Formula & Symmetry & Case & Theory & Remark & Result & measured \\
\hline
PbGe$_{5}$ & P2$_{1}$, No. 4 & (001) in-plane biaxial strain of +2% & SevenNet-l3i5 (machine-learned potential) & - & strain energy 2.637 meV/atom; average in-plane normal stress (+ tensile, − compressive) 0.798 GPa & - \\
Ba$_{3}$ZrHf$_{2}$O$_{9}$ & P4/mmm, No. 123 & using the Ba$_{3}$ZrTi$_{2}$O$_{9}$ cell parameters & PBEsol & - & electron band mass 0.47 m_0 & - \\
MnB2 & P6/mmm & - & PBE & not the ground state & average volume per atom 7.5 Å^3/atom & volume = 7.93 Å³/atom (diffraction) \\
titanium dioxide & P4$_{2}$nm, No. 102 & - & rSCAN & doubtful & electron band mass 1.13 m_0 & TiO2 (anatase, I41/amd): electron mass = 1 m_e (approximate) \\
Zr$_{4}$Hf$_{3}$N$_{7}$ & C2/m, No. 12 & (001) in-plane biaxial strain of +2% & vdW-DF & - & computed energy gap 0.00 eV & - \\
niobium tetrabromide & C2/m, No. 12 & - & PBE0 & - & computed lowest direct bandgap 2.536 eV & - \\
Pt$_{3}$Pd$_{5}$Ge$_{8}$ & Pm, No. 6 & - & PBE & - & ΔH$_{f}$ -0.46 eV/atom & - \\
ordered WS$_{0.5}$Se$_{0.5}$Te & P3m1, No. 156 & - & HSEsol & - & computed lowest direct bandgap 0.641 eV & - \\